First-principles data

crystal; symmetry; case; theory; remark; V/N [A^3/atom]; measured
Nb₄SiC₃ MAX phase; -; -; DFT-PBEsol; -; 12.3; -
Mn₃SiTe₄; I4̄2m; -; PET-OMat-S (machine-learned potential); not the ground state; 31.8; -
indium gold arsenide InAuAs₂; C2/m; under biaxial strain of -0.8% in the (001) plane; DFT-r2SCAN; -; 22.2; -
C₆H₆AlIO₂; P1̄; at 0.5 GPa; r2SCAN+D3(BJ); -; 11.7; -
lanthanum nickel platinum oxide La₄Ni₃PtO₁₀; P1̄; under biaxial strain of -2% in the (001) plane; DFT-r2SCAN; -; 12.8; -
AgInGa5; P4/mmm; +2.4% biaxial strain in the (110) plane; HSEsol+SOC; -; 19.9; -
C₁₂H₁₆CdN₂O₈; C2/m; at 3 GPa; r2SCAN+D3(BJ); -; 8.4; C12H16CdN2O8 (C2/m) at ambient pressure: volume = 9.86 Å³/atom (293 K, diffraction)
Pt2CuAl; Cmmm; -; DFT (LDA); -; 13.4; -
MgZnTe2; Pmn21; +1% uniaxial strain along [100]; DFT-HSE06; -; 31.4; -
Ti3TaNb2GeSi2; Amm2; -; PET-OMAD-S (machine-learned potential); -; 15.7; -
rocksalt InP; Fm3̄m; under biaxial strain of -1.5% in the (001) plane; AM05; -; 20.3; unstrained InP (F-43m): volume = 25.27 Å³/atom (diffraction)
vanadium boride V₃B₄; Immm; +3% strain applied along the [001] axis; MACE-MPA-0 (machine-learned potential); -; 8.8; unstrained V3B4 (Immm): volume = 8.62 Å³/atom (295 K, diffraction)